We ran PBE+D3(BJ) on trigonal tellurium (+1.5% shear strain between [1-100] and [0001]) and found that its lowest Γ-point phonon frequency excluding acoustic modes (imaginary reported as negative) is 81.15 cm^-1. When Hg2Zn2SeTe3 (space group R3m) (on the lattice of Cd2Zn2SeTe3) is calculated with PBE, the mean nearest-neighbor separation is 2.678 angstrom and the ⟨d⟩ from the Hg site to its 4 NNs is 2.765 angstrom. When huebnerite manganese tungstate (+4.5% biaxial strain in the (100) plane) is calculated with SevenNet-0 (machine-learned potential), the average volume per atom is 13 Å³ per atom. Experimentally, unstrained MnWO4 (P2/c) has a volume of 11.58 Å³/atom (diffraction). We ran PBE+D3(BJ) on S1 Se1 W1 (space group No. 164) (+1% biaxial strain in the (0001) plane) (remark: doubtful: the gap is so narrow that the bands may be inverted) and found that its hole effective mass mh* harmonically averaged over directions is 0.839 m0. We ran optB88-vdW on As1 Cs1 Fe2 Si1 (space group No. 107) (spins alternating (110) planes) (remark: doubtful: it includes the strain energy of another functional's geometry) and found that its ΔE relative to the FM-initialized calculation is 96.86 meV per Fe atom. When Ba1 O6 Ru2 Sr1 (space group No. 51) (Pmma order with 33% unlike pairs) is calculated with PBE (remark: doubtful: it includes the strain energy of another functional's geometry), the formation energy is -1.7 eV atom⁻¹. We ran PBEsol on Al1 As4 B1 Ga2 (space group No. 156) and found that its D_calc is 4.842 g/cm^3, its mean nearest-neighbor separation is 2.310 angstrom, its unit-cell parameter a is 3.837 angstrom, its c-axis length is 12.83 angstrom and its mean radius of the first coordination shell around the arsenic site is 2.363 angstrom. We ran PET-OMat-S (machine-learned potential) on Cd1 Fe3 Sn1 (space group No. 160) (+1.5% biaxial strain in the (0001) plane) and found that its strain energy Es is 4.284 meV atom⁻¹ and its ⟨σ∥⟩ (tension positive) is 2.776 GPa.